Simulation summary

1. Zr2N2S in P63/mmc: HSE06@PBE computed Eg 1.64 eV; vs lab value: Zr2N2S (P63/mmc): optical gap 2.9 eV (film, nanostructure, 99 nm, ellipsometry)
2. tetragonal barium metatitanate: r2SCAN computed Eg 2.23 eV; vs lab value: band gap 3.2 eV
3. chalcopyrite CuBS₂, (110) slab, 5.3-Å-thick slab: PBEsol computed Eg 1.09 eV; vs lab value: CuBS2 (I-42d): optical gap 3.61 eV (at an unstated temperature, by diffuse reflectance, on a powder)
4. ordered Ta₀.₅Nb₀.₅Al₃ in C2/m, No. 12, (010) slab, 5.8-Å-thick slab: optB88-vdW computed Eg 0.00 eV
5. Ga₂Al₂SiO₈ in C2/m, No. 12, (001) slab, 22.5-Å-thick slab: PBE computed Eg 1.70 eV
6. VMo₃Te₂S₆ in Pm, No. 6: r2SCAN+rVV10+SOC computed Eg 0.00 eV
7. lutetium(III) fluoride (LuF₃) in P-3m1, No. 164, (10-10) slab, 6.7-Å-thick slab: HSE06@PBE computed Eg 9.54 eV
8. In₃NAs₂ in I-4m2, No. 119, (100) slab, 8.1-Å-thick slab: HSEsol (remark: doubtful: the step to a band edge, which was taken from another method's bands, may not hold here) computed Eg 0.00 eV
9. zirconium(IV) oxide (ZrO₂), (100) film, thickness of about 7 Å, with substitution of the outermost O by Se: r2SCAN computed Eg 0.00 eV
10. CaMg₂, (10-10) film, ca. 11 Å thick: PBEsol computed Eg 0.00 eV
11. lanthanum oxide iodide (LaOI) in P4/nmm, No. 129: HSE03 computed Eg 4.29 eV; vs lab value: optical gap 4.82 eV (powder, diffuse reflectance edge)
12. ordered Hf₀.₂₅Ti₀.₇₅O₂ in P-4m2, No. 115: PBEsol0 computed Eg 4.58 eV
13. LiZnP in F-43m: PBE computed Eg 1.34 eV; vs lab value: band gap 2.04 eV (half-Heusler)
14. diantimony tritelluride (Sb₂Te₃) in Immm, No. 71: LDA computed Eg 0.00 eV; vs lab value: Sb2Te3 (tetradymite, R-3m): band gap 0.3 eV (298 K)
15. ordered CaTe₀.₂₅Se₀.₇₅ in Pm-3m, No. 221: PBEsol computed Eg 1.71 eV
16. Rb₅H₄Cl in I4/mmm, No. 139, (001) slab, 6.2-Å-thick slab: HSE06@PBE computed Eg 3.66 eV
17. HfNbVTiO8 in Pmmm: HSE06 computed Eg 0.00 eV
18. zinc-blende boron monophosphide: PBE0 computed Eg 2.68 eV; vs lab value: band gap 2.0 eV (300 K)
19. ZrTiMoN₃ in Pm, No. 6: r2SCAN computed Eg 0.00 eV
20. 3C-carborundum, (110) slab, 9.3 Å thick hydrogen-passivated film: HSE06 computed Eg 2.99 eV; vs lab value: bulk SiC (3C, F-43m): band gap 2.2 eV (bulk)
21. dibismuth tritelluride (Bi₂Te₃) in R-3m, No. 166, sheet, 2L: PBE+D3(BJ) computed Eg 0.56 eV; vs lab value: Bi2Te3 (rhombohedral tetradymite, R-3m): band gap 0.14 eV (film, 10 layers, 300 K, ARPES)
22. Ga₄P₃N in P-43m, No. 215: PBE+D3(BJ) computed Eg 0.00 eV
23. chalcopyrite AgGaSe2 in I-42d: HSE06 computed Eg 1.37 eV; vs lab value: band gap 1.83 eV
24. 2H-germanium carbide, (10-10) slab, 14.0 Å thick hydrogen-passivated film: HSE06@PBE computed Eg 3.43 eV